compound; space group; system; method; remark; result; measured
Ti3TaAl4; C2; -; GGA-PBEsol; doubtful: the average over energy may be far from the value at the Fermi level itself, and can even change the other way; density of electronic states g(E) within roughly 0.2 eV on either side of the Fermi level 0.762 states/eV per atom; -
CuPt4; I4/m, No. 87; under biaxial strain of -1.6% in the (001) plane; PET-MAD-S 1.6 (machine-learned potential); without LO-TO splitting; maximum zone-center phonon frequency (no LO-TO splitting) 188 cm-1; -
Zr3Te; Pm-3n; on the lattice of Ti3Te; r²SCAN; -; "mean nearest-neighbor separation 2.670 angstrom; average nearest-neighbor distance at the 14-coordinate Zr site 3.014 angstrom"; -
TaW3Mo4; Pmmm, No. 47; under biaxial strain of +1.5% in the (100) plane; r²SCAN; -; "unit-cell parameter a 3.150 angstrom; b lattice parameter 4.549 angstrom; c-axis lattice parameter 9.104 angstrom; mass per unit volume 14.21 g/cc; mean nearest-neighbor separation 2.750 angstrom; shortest W–X distance (X in the first shell) 2.730 angstrom"; -
La2Co2AlSi; P4mm, No. 99; -; GGA-PBEsol; -; formation energy -0.5 eV atom⁻¹; -
Rb2NaTiOF5; I4mm; -; SevenNet-l3i5+D3(BJ) (machine-learned potential); -; compression modulus 43 GPa; -
KRbAgRhF6; F-43m, No. 216; -; GGA-PBEsol; -; electron band mass 0.91 m₀; -
Au8SF6; R-3, No. 148; -; DFT-LDA; doubtful: it includes the strain energy of another functional's geometry; formation energy -0.4 eV atom⁻¹; -
Rb4Pd2SeS3; Cm; -; HSE; doubtful; electron band mass 0.69 m₀; -
Ir4As4Te3Se; R3, No. 146; -; GW (G0W0 from HSE06); -; computed energy gap 1.5 eV; -
CaLa2Ir; R3m, No. 160; under 4 GPa; PET-OMat-S (machine-learned potential); without LO-TO splitting; maximum zone-center phonon frequency (no LO-TO splitting) 153 cm-1; -
MgInGaHfO6; R3, No. 146; -; MACE-MPA-0 (machine-learned potential); -; elastic Debye temperature θ_D 468.4 K; -
Co2AuSn2; P3m1, No. 156; under 3 GPa; r²SCAN; -; V/N 17 Å³/atom; -
K2SbO3F; I4mm, No. 107; -; r²SCAN; -; formation energy -2.0 eV atom⁻¹; -
ordered Sc0.5In0.5N; R-3m, No. 166; under 15 GPa; r²SCAN; -; "softest optical mode frequency at q = 0 (negative if unstable) 165.5 cm-1; lattice thermal conductivity at 300 K, averaged over x, y and z 26.02 W/mK; lattice contribution to the thermal conductivity normal to the c axis at 300 K 27.23 W/mK; lattice thermal conductivity parallel to c (300 K) 23.60 W/mK; mean phonon thermal conductivity κ_ph at 300 K, excluding phonon-isotope scattering 26.07 W/mK"; -
3R-WS2; -; -; DFT-LDA; -; V/N 17 Å³/atom; volume 17.74 Å³/atom (diffraction)
SrCu2Te2; I4/mmm, No. 139; -2.4% uniaxial strain parallel to [100]; HSE12s+SOC; -; V/N 25 Å³/atom; -
Ga4AlN4As; I-4m2, No. 119; under 20 GPa; DFT-LDA; -; computed energy gap 0.0 eV; -
Ta2W3Mo4; P-3m1, No. 164; -; r²SCAN; -; intrinsic resistivity at 300 K 7 uOhm cm; -
CoNi2Ag; R-3m, No. 166; -; r²SCAN; -; formation energy 0.2 eV atom⁻¹; -
Be2SnSiP4; I-4; -; vdW-DF3-opt1; -; electron band mass 0.32 m₀; -
ZrTi2SnS8; P2/m, No. 10; +1.5% biaxial strain parallel to (001), zero out-of-plane strain; r2SCAN+D3(BJ); -; "strain energy E_s 4.906 meV/atom; mean biaxial stress (tension positive) 2.403 GPa"; -
InGaAsP; P-4m2, No. 115; -; HSE; -; computed lowest direct band-gap energy E_dir 1.161 eV; -
RbKAgP; P21/m, No. 11; -; r2SCAN+rVV10; doubtful; m_h* (harmonic average over directions) 2.345 m₀; -